Calculated properties

Compound, Space group, Case, experiment, Functional, Result
Na2LiSb, F-43m, -, -, DFT-LDA, harmonic mean of the directional hole effective masses 0.210 m_0
cubic TiRhAs, F-43m, -, -, PET-OMat-S (machine-learned potential), bulk elastic modulus 136 GPa
ScIn2AlN4, Amm2, at 10 GPa, -, MGGAC, calculated E_g 2.1 eV
rhombohedral Rb5CuSbAs, R3m, -, -, rev-vdW-DF2, conduction-band effective mass 0.17 m_0
cubic Nb3Sb, Pm-3n, at 2 GPa, Nb3Sb (Pm-3n) at ambient pressure: volume 18.24 Å³/atom (diffraction), GGA-PBEsol, mean atomic volume 18 Å³ per atom
monoclinic KCuH2, C2/m, "+3% strain along [001], no Poisson relaxation", -, GGA-PBEsol, low-frequency dielectric constant 10
monoclinic Th3S3H3IBr2, Cm, -, -, HSE06+D3(BJ), lowest zone-center optical phonon frequency (negative if imaginary) 60.81 1/cm
rhombohedral KInC2O6, R-3, (0001) plane strained biaxially by +1.6%, -, r2SCAN+D3(BJ)-ATM, strain energy per atom 2.305 meV atom⁻¹; avg. in-plane stress (+ = tension) 1.792 GPa